DFT results

At the HSE12s level, HfCoNiIn (F-43m) shows a density of states within about 0.4 eV of the Fermi level of 0.184 states/eV per atom, a spin polarisation near the Fermi level of 44.09 % and a largest spin moment on one atom of 1.871 μB. At the mBEEF level, Re substituting for Ni in L12 MnNi3 (Pm-3m) (1 in 24) (remark: doubtful) shows a density of states within about 0.4 eV of the Fermi level of 0.607 states/eV per atom, a spin polarisation near the Fermi level of -19.00 %, a net spin moment of the cell of 41.37 μB and a largest spin moment on one atom of 3.623 μB. At the DFT (PBEsol) level, spinel MgO₄V₂ (remark: not the ground state) shows a density of states within about 0.4 eV of the Fermi level of 0.647 states/eV per atom, a spin polarisation near the Fermi level of 73.28 % and a largest spin moment on one atom of 1.706 μB. As measured, it has an ordered moment of 0.47 μB (for V, the component along c, at a low temperature, by neutron diffraction, on a single crystal). At the AM05 level, Sb substituting for Pd in L12 PdCu3 (Pm-3m) (1 in 8) shows a density of states within about 0.4 eV of the Fermi level of 0.308 states/eV per atom.